DFT results

* Ra4AcThMo2O12 (Cc): HSE06 hybrid DFT (remark: the magnetic order is undecided) magnetic moment per atom 0.00 Bohr magnetons per atom
* cubic H6 Mg2 Mn1 (Fm-3m): r2SCAN meta-GGA max. atomic moment 0.76 μ_B, μ_0M_s 0.17 T, Fermi-level spin polarization magnitude 100 %, energy of the lowest non-ferromagnetic order relative to the ferromagnetic state 15 meV per magnetic atom
* zinc-blende NiN: r2SCAN meta-GGA atomic volume 9.8 Å³/atom
* Mn2WO7 (C2/m): r2SCAN+U+rVV10 magnetic moment per atom 0.00 Bohr magnetons per atom
* cubic Be3N2: r2SCAN+rVV10 atomic volume 6.7 Å³/atom; vs experiment: volume 6.75 Å³/atom (diffraction)
* Fe2SiO3Se (P-1): r2SCAN+rVV10 formation energy from the elements -1.75 eV per atom
* tetragonal Al1 O3 Ru1 (I4/mmm): r2SCAN meta-GGA formation energy from the elements -1.89 eV per atom
* monoclinic Ba1 Si2 (P2_1/m): LAK atomic volume 32.7 Å³/atom; vs experiment: Ba1 Si2 (P-3m1): volume 25.20 Å³/atom (diffraction)
* CaMnBeP2 (P21/c): r2SCAN meta-GGA bulk modulus K 73 GPa
* orthorhombic Mo1 O3 Sr1 (Imma): r2SCAN meta-GGA max. atomic moment 0.80 μ_B, μ_0M_s 0.00 T, energy of the lowest non-ferromagnetic order relative to the ferromagnetic state -109 meV per magnetic atom
* monoclinic Cr1 O6 Sc2 Zn1 (C2/c): r2SCAN+U formation energy from the elements -2.85 eV per atom
* rhombohedral Ge1 O3 Zn2 (R3c): r2SCAN meta-GGA atomic volume 16.2 Å³/atom